| compound | space group | system | observed | theory | remark | result |
|---|---|---|---|---|---|---|
| ordered In0.5Al0.5P | P-4m2 | -3.6% [100] uniaxial strain | - | PET-OMat-S (machine-learned potential) | - | orientation-averaged phonon thermal conductivity at 300 K 33.44 W/(m·K); basal-plane (⊥ c) lattice thermal conductivity at T = 300 K 37.15 W/(m·K); κL along the c axis at 300 K 26.01 W/(m·K); mean phonon thermal conductivity κph at 300 K, excluding phonon-isotope scattering 33.53 W/(m·K) |
| LiZnP | F-43m | -1.5% uniaxial strain along [001] | - | PET-MAD-S 1.6 (machine-learned potential) | - | orientation-averaged phonon thermal conductivity at 300 K 10.27 W/(m·K); basal-plane (⊥ c) lattice thermal conductivity at T = 300 K 10.44 W/(m·K); κL along the c axis at 300 K 9.922 W/(m·K); mean phonon thermal conductivity κph at 300 K, excluding phonon-isotope scattering 10.55 W/(m·K) |
| KTaO3 | Pm-3m | at 20 GPa | KTaO3 (Pm-3m) at ambient pressure: thermal conductivity = 13.1 W/(m K) (300 K) | PET-OMat-S (machine-learned potential) | - | orientation-averaged phonon thermal conductivity at 300 K 18.71 W/(m·K); mean phonon thermal conductivity κph at 300 K, excluding phonon-isotope scattering 18.79 W/(m·K) |
| BaCd2P2 | P-3m1 | - | - | PET-OMat-S+D3(BJ) (machine-learned potential) | - | orientation-averaged phonon thermal conductivity at 300 K 5.123 W/(m·K); basal-plane (⊥ c) lattice thermal conductivity at T = 300 K 5.543 W/(m·K); κL along the c axis at 300 K 4.283 W/(m·K); mean phonon thermal conductivity κph at 300 K, excluding phonon-isotope scattering 5.322 W/(m·K) |
| cubic BAs | F-43m | at 5 GPa | BAs (F-43m) at ambient pressure: thermal conductivity = 2400 W/(m K) (295 K, nanosecond TDTR with no transducer) | PET-OMat-S (machine-learned potential) | - | orientation-averaged phonon thermal conductivity at 300 K 1098 W/(m·K); mean phonon thermal conductivity κph at 300 K, excluding phonon-isotope scattering 1239 W/(m·K) |
| Al2N3Y | P-3m1 | - | - | DFT-PBEsol | doubtful | orientation-averaged phonon thermal conductivity at 300 K 8.587 W/(m·K); basal-plane (⊥ c) lattice thermal conductivity at T = 300 K 9.090 W/(m·K); κL along the c axis at 300 K 7.581 W/(m·K); mean phonon thermal conductivity κph at 300 K, excluding phonon-isotope scattering 8.588 W/(m·K) |
| zinc-blende aluminum monophosphide | - | +1.5% (001) biaxial strain | unstrained AlP (F-43m): thermal conductivity = 0.9 W/(cm K), or 90 W/(m K) (300 K); unstrained AlP (zincblende, F-43m): thermal conductivity = 90 W/(m K) (298 K) | PET-OMAD-S (machine-learned potential) | - | orientation-averaged phonon thermal conductivity at 300 K 83.15 W/(m·K); basal-plane (⊥ c) lattice thermal conductivity at T = 300 K 84.08 W/(m·K); κL along the c axis at 300 K 81.29 W/(m·K); mean phonon thermal conductivity κph at 300 K, excluding phonon-isotope scattering 83.15 W/(m·K) |
| GeC (germanium carbide) | R-3m | +2% [1-100] uniaxial strain | - | PET-MAD-S 1.6 (machine-learned potential) | - | orientation-averaged phonon thermal conductivity at 300 K 93.65 W/(m·K); basal-plane (⊥ c) lattice thermal conductivity at T = 300 K 108.0 W/(m·K); κL along the c axis at 300 K 64.86 W/(m·K); mean phonon thermal conductivity κph at 300 K, excluding phonon-isotope scattering 155.1 W/(m·K) |
| zinc-blende CdS | F-43m | -1.2% biaxial strain in the (001) plane | unstrained CdS (P63mc): thermal conductivity = 0.2 W/(cm K) (300 K); unstrained CdS (greenockite, P63mc): thermal conductivity = 14 W/(m K) (in the basal plane), thermal conductivity = 16 W/(m K) (along c) | PET-OMAD-S (machine-learned potential) | - | orientation-averaged phonon thermal conductivity at 300 K 16.32 W/(m·K); basal-plane (⊥ c) lattice thermal conductivity at T = 300 K 16.07 W/(m·K); κL along the c axis at 300 K 16.81 W/(m·K); mean phonon thermal conductivity κph at 300 K, excluding phonon-isotope scattering 17.24 W/(m·K) |
| orthorhombic iron diselenide | - | under 4 GPa | FeSe2 (Pnnm) at ambient pressure: thermal conductivity = 7.96 W/(m K) (polycrystal, 99.7% dense, 300 K, less the electrons' part, laser flash) | PET-OMat-S (machine-learned potential) | - | orientation-averaged phonon thermal conductivity at 300 K 32.67 W/(m·K); mean phonon thermal conductivity κph at 300 K, excluding phonon-isotope scattering 39.30 W/(m·K) |
| calcite calcium carbonate | R-3c | - | thermal conductivity = 3.6 W/(m K) (calcite, average value), thermal conductivity = 3.5 W/(m K) (calcite, in the basal plane, 273 K), thermal conductivity = 0.0551 W/(cm K), or 5.51 W/(m K) (calcite, single crystal, along c, 273.2 K) | PET-OMAD-S (machine-learned potential) | - | orientation-averaged phonon thermal conductivity at 300 K 3.058 W/(m·K); basal-plane (⊥ c) lattice thermal conductivity at T = 300 K 2.967 W/(m·K); κL along the c axis at 300 K 3.240 W/(m·K); mean phonon thermal conductivity κph at 300 K, excluding phonon-isotope scattering 3.072 W/(m·K) |
| P2SrZn2 | P-3m1 | - | - | PET-OMAD-S (machine-learned potential) | - | orientation-averaged phonon thermal conductivity at 300 K 8.015 W/(m·K); basal-plane (⊥ c) lattice thermal conductivity at T = 300 K 8.927 W/(m·K); κL along the c axis at 300 K 6.192 W/(m·K); mean phonon thermal conductivity κph at 300 K, excluding phonon-isotope scattering 8.431 W/(m·K) |
| As4B3Ga | P-43m | - | - | DFT-PBEsol | - | orientation-averaged phonon thermal conductivity at 300 K 67.49 W/(m·K); mean phonon thermal conductivity κph at 300 K, excluding phonon-isotope scattering 70.74 W/(m·K) |
| Zr2N2S | P-3m1 | at 2 GPa | - | PET-OMAD-S (machine-learned potential) | - | orientation-averaged phonon thermal conductivity at 300 K 20.94 W/(m·K); basal-plane (⊥ c) lattice thermal conductivity at T = 300 K 25.56 W/(m·K); κL along the c axis at 300 K 11.71 W/(m·K); mean phonon thermal conductivity κph at 300 K, excluding phonon-isotope scattering 22.36 W/(m·K) |
| zinc-blende magnesium telluride | - | - | - | DFT-PBEsol | - | orientation-averaged phonon thermal conductivity at 300 K 11.17 W/(m·K); mean phonon thermal conductivity κph at 300 K, excluding phonon-isotope scattering 11.52 W/(m·K) |
| CaCd2As2 | P-3m1 | - | - | PET-MAD-S 1.6 (machine-learned potential) | - | orientation-averaged phonon thermal conductivity at 300 K 2.426 W/(m·K); basal-plane (⊥ c) lattice thermal conductivity at T = 300 K 2.545 W/(m·K); κL along the c axis at 300 K 2.190 W/(m·K); mean phonon thermal conductivity κph at 300 K, excluding phonon-isotope scattering 2.440 W/(m·K) |
| cubic strontium difluoride | Fm-3m | under 10 GPa | SrF2 (cubic, Fm-3m) at ambient pressure: thermal conductivity = 8.3 W/(m K) (single crystal, 300 K) | PET-OMAD-S (machine-learned potential) | - | orientation-averaged phonon thermal conductivity at 300 K 21.47 W/(m·K); mean phonon thermal conductivity κph at 300 K, excluding phonon-isotope scattering 21.54 W/(m·K) |
| KMgBi | P4/nmm | - | thermal conductivity = 0.929 W/(m K) (single crystal, along c, 300 K, steady-state heater and sink), thermal conductivity = 3.4 W/(m K) (single crystal, in the basal plane, 300 K, steady-state heater and sink) | PET-MAD-S 1.6 (machine-learned potential) | - | orientation-averaged phonon thermal conductivity at 300 K 2.966 W/(m·K); basal-plane (⊥ c) lattice thermal conductivity at T = 300 K 3.916 W/(m·K); κL along the c axis at 300 K 1.067 W/(m·K); mean phonon thermal conductivity κph at 300 K, excluding phonon-isotope scattering 3.003 W/(m·K) |
| ordered Sc0.5Al0.5N | R-3m | - | - | PET-OMAD-S+D3(BJ) (machine-learned potential) | - | orientation-averaged phonon thermal conductivity at 300 K 28.49 W/(m·K); basal-plane (⊥ c) lattice thermal conductivity at T = 300 K 29.08 W/(m·K); κL along the c axis at 300 K 27.30 W/(m·K); mean phonon thermal conductivity κph at 300 K, excluding phonon-isotope scattering 28.50 W/(m·K) |
| B1 calcium monoselenide | - | under 4 GPa | - | DFT-PBEsol | - | orientation-averaged phonon thermal conductivity at 300 K 22.62 W/(m·K); mean phonon thermal conductivity κph at 300 K, excluding phonon-isotope scattering 24.84 W/(m·K) |
| As2CaMg2 | P-3m1 | - | - | PET-OMat-S+D3(BJ) (machine-learned potential) | - | orientation-averaged phonon thermal conductivity at 300 K 6.873 W/(m·K); basal-plane (⊥ c) lattice thermal conductivity at T = 300 K 7.101 W/(m·K); κL along the c axis at 300 K 6.416 W/(m·K); mean phonon thermal conductivity κph at 300 K, excluding phonon-isotope scattering 6.953 W/(m·K) |
| LiF (lithium fluoride) | - | under 3 GPa | LiF (Fm-3m) at ambient pressure: thermal conductivity = 17.6 W/(m K) (300 K) | PET-OMAD-S (machine-learned potential) | - | orientation-averaged phonon thermal conductivity at 300 K 18.94 W/(m·K); mean phonon thermal conductivity κph at 300 K, excluding phonon-isotope scattering 19.10 W/(m·K) |
| ZnTe (zinc telluride) | - | - | thermal conductivity = 0.18 W/(cm K) (300 K, lattice part) | DFT-PBEsol | - | orientation-averaged phonon thermal conductivity at 300 K 22.27 W/(m·K); mean phonon thermal conductivity κph at 300 K, excluding phonon-isotope scattering 23.56 W/(m·K) |
| α-dilithium oxide | - | -2% (001) biaxial strain | - | PET-OMAD-S (machine-learned potential) | - | orientation-averaged phonon thermal conductivity at 300 K 24.03 W/(m·K); basal-plane (⊥ c) lattice thermal conductivity at T = 300 K 23.47 W/(m·K); κL along the c axis at 300 K 25.16 W/(m·K); mean phonon thermal conductivity κph at 300 K, excluding phonon-isotope scattering 24.92 W/(m·K) |
| zinc-blende ZnS | F-43m | - | thermal conductivity = 27 W/(m K) (m-ZnS grade) | DFT-PBEsol | - | orientation-averaged phonon thermal conductivity at 300 K 40.55 W/(m·K); mean phonon thermal conductivity κph at 300 K, excluding phonon-isotope scattering 47.35 W/(m·K) |
| wurtzite magnesium selenide | - | - | - | PET-MAD-S 1.6 (machine-learned potential) | - | orientation-averaged phonon thermal conductivity at 300 K 23.18 W/(m·K); basal-plane (⊥ c) lattice thermal conductivity at T = 300 K 21.80 W/(m·K); κL along the c axis at 300 K 25.93 W/(m·K); mean phonon thermal conductivity κph at 300 K, excluding phonon-isotope scattering 25.53 W/(m·K) |
| ZnO | F-43m | at 2 GPa | ZnO (wurtzite, P63mc) at ambient pressure: thermal conductivity = 0.54 W/(cm K) (approximate value) | DFT-PBEsol | - | orientation-averaged phonon thermal conductivity at 300 K 50.56 W/(m·K); mean phonon thermal conductivity κph at 300 K, excluding phonon-isotope scattering 57.17 W/(m·K) |
| Pb2MgSe2Te | I4/mmm | - | - | DFT-PBEsol | - | orientation-averaged phonon thermal conductivity at 300 K 1.736 W/(m·K); basal-plane (⊥ c) lattice thermal conductivity at T = 300 K 2.039 W/(m·K); κL along the c axis at 300 K 1.130 W/(m·K); mean phonon thermal conductivity κph at 300 K, excluding phonon-isotope scattering 1.742 W/(m·K) |
| AlB2N3 | Imm2 | - | - | PET-OMat-S (machine-learned potential) | - | orientation-averaged phonon thermal conductivity at 300 K 111.3 W/(m·K); mean phonon thermal conductivity κph at 300 K, excluding phonon-isotope scattering 117.2 W/(m·K) |
| half-Heusler AuScSn | - | - | thermal conductivity = 11 W/(m K) (polycrystal, 295 K, less the electrons' part, flash diffusivity with Dulong-Petit heat capacity) | PET-OMat-S+D3(BJ) (machine-learned potential) | - | orientation-averaged phonon thermal conductivity at 300 K 10.10 W/(m·K); mean phonon thermal conductivity κph at 300 K, excluding phonon-isotope scattering 10.19 W/(m·K) |
| C2K2Pd | P-3m1 | +1% [0001] uniaxial strain | - | PET-OMAD-S (machine-learned potential) | - | orientation-averaged phonon thermal conductivity at 300 K 5.710 W/(m·K); basal-plane (⊥ c) lattice thermal conductivity at T = 300 K 1.835 W/(m·K); κL along the c axis at 300 K 13.46 W/(m·K); mean phonon thermal conductivity κph at 300 K, excluding phonon-isotope scattering 5.898 W/(m·K) |
| O3-NaCoO2 | R-3m | at 5 GPa | NaCoO2 (R-3m) at ambient pressure: thermal conductivity = 37 W/(m K) (in the basal plane, 300 K) | PET-OMAD-S (machine-learned potential) | - | orientation-averaged phonon thermal conductivity at 300 K 36.51 W/(m·K); basal-plane (⊥ c) lattice thermal conductivity at T = 300 K 48.03 W/(m·K); κL along the c axis at 300 K 13.46 W/(m·K); mean phonon thermal conductivity κph at 300 K, excluding phonon-isotope scattering 36.53 W/(m·K) |